Computed values

We ran GGA-PBEsol on trigonal Cd2PtY3 (P-3m1, trigonal) and found that its volume is 23.1 Å³ per atom.
When U3O8 (Cmmm) (+1.5% biaxial strain in the (010) plane) is calculated with r²SCAN, the magnetic moment is 0.18 μB per atom.
When monoclinic C38H22 (P2_1/c, monoclinic) is calculated with r2SCANh, the calculated band gap is 1.92 eV.
We ran MS2 on Pb2SnHgSe4 (P2/m) and found that its density of states within about 0.2 eV of the Fermi level is 0.121 states/eV per atom.
When orthorhombic AuCs4H3 (Fmmm, orthorhombic) is calculated with r2SCAN50, the calculated smallest direct gap is 4.551 eV.
We ran HSE on CaMgZn2Se4 (P1) (remark: doubtful: a label or description may not fit the structure that was computed) and found that its calculated band gap is 2.54 eV.
We ran r²SCAN on tetragonal AgTa (P4/nmm, tetragonal) and found that its density of states within about 0.2 eV of the Fermi level is 0.772 states/eV per atom and its mean Fermi velocity is 4.355 10⁵ m/s.
We ran r²SCAN on Al3Te2Se2 (C2/m) (+0.75% biaxial strain in the (100) plane) and found that its lattice constant a is 12.71 Å, its lattice constant b is 3.883 Å, its lattice constant c is 6.872 Å, its density is 4.896 g/cm³, its mean distance to the nearest neighbour is 2.612 Å and its shortest distance from Al to its first shell of neighbours is 2.538 Å.
We ran r²SCAN on Bi2RuFeO6 (P4/mmm) (at 5 GPa) and found that its calculated band gap is 0.00 eV.
We ran WC on orthorhombic BeSe2Te2Zn3 (Pmm2, orthorhombic) (remark: doubtful: it includes the strain energy of another functional's geometry) and found that its formation energy is -0.50 eV per atom.
We ran HISS on orthorhombic Al2Co3Cu2Pt (Pmmm, orthorhombic) and found that its calculated band gap is 0.00 eV.
We ran SG4 on orthorhombic Ba3SSi (Imma, orthorhombic) and found that its lowest optical phonon at the zone centre (negative if imaginary) is -29.99 cm⁻¹.
We ran HSE on orthorhombic Mn2NbZr2 (Immm, orthorhombic) and found that its density of states within about 0.2 eV of the Fermi level is 0.615 states/eV per atom, its shear modulus (Hill average) is 46.24 GPa, its Young's modulus (Hill average) is 126.3 GPa, its Poisson's ratio (Hill average) is 0.365, its longitudinal speed of sound in a polycrystal is 5.382 km/s and its transverse speed of sound in a polycrystal is 2.480 km/s.
We ran r²SCAN on hexagonal Ga2Ni3Sc (P6_3/mmc, hexagonal) and found that its density of states within about 0.4 eV of the Fermi level is 0.465 states/eV per atom.
We ran HSE06+D3(BJ) on trigonal ordered NbTe0.25S1.75 (P3m1, trigonal) (+3.38% shear strain between [11-20] and [0001]) and found that its calculated band gap is 0.00 eV.
When ZrS3 (Cmcm) (+1.5% uniaxial strain along [001]) is calculated with rev-vdW-DF2, the hole mass (harmonic mean over directions) is 1.872 m_e, the energy relative to the unstrained cell is 1.901 meV/atom and the uniaxial stress, positive in tension is 1.988 GPa. As measured, unstrained ZrS3 (P21/m) has a hole mass of 0.87 m_e (along b, nano-ARPES).
When tetragonal Al4CuMo10Ni (I-42m, tetragonal) is calculated with SevenNet-0 (machine-learned potential), the bulk modulus is 213 GPa.
We ran r²SCAN on cubic O3SrZr and found that its calculated band gap is 3.87 eV.
When rhombohedral Cu3K2P2Rb (R-3m, rhombohedral) is calculated with TASK, the calculated band gap is 1.90 eV.
We ran RPA@PBEsol on tetragonal Co4Fe3Ga (P4/mmm, tetragonal) (remark: doubtful: it includes the strain energy of another functional's geometry) and found that its formation energy is -0.16 eV per atom.
When rhombohedral AlAsIn5P7 (R3m, rhombohedral) (-1% biaxial strain in the (0001) plane) is calculated with PET-OMat-S (machine-learned potential), the energy relative to the unstrained cell is 2.107 meV/atom and the mean in-plane stress, positive in tension is -1.347 GPa.
We ran PET-OMat-S (machine-learned potential) on rhombohedral InLuNiPd3 (R3m, rhombohedral) (remark: without LO-TO splitting) and found that its highest zone-center phonon is 288 cm⁻¹.
When rhombohedral CuScSe2 (R-3m, rhombohedral) is calculated with SevenNet-0 (machine-learned potential), the shear modulus (Hill average) is 8.91 GPa, the Young's modulus (Hill average) is 25.31 GPa, the elastic constant C11 is 62.08 GPa, the elastic constant C12 is 28.16 GPa, the elastic constant C13 is 45.02 GPa and the elastic constant C33 is 188.0 GPa.
When MnNi2Zn (R-3m) is calculated with r²SCAN (remark: not the ground state), the density is 8.271 g/cm³, the mean distance to the nearest neighbour is 2.488 Å, the lattice constant a is 4.061 Å, the lattice constant c is 10.02 Å and the mean distance from the Ni site to its 8 nearest neighbours is 2.493 Å.